Simulation summary

* actinium oxide (Ac2O3) (P-3m1): PBE cell volume per atom 19 Å^3/atom; vs observed: volume 18.16 Å³/atom (diffraction)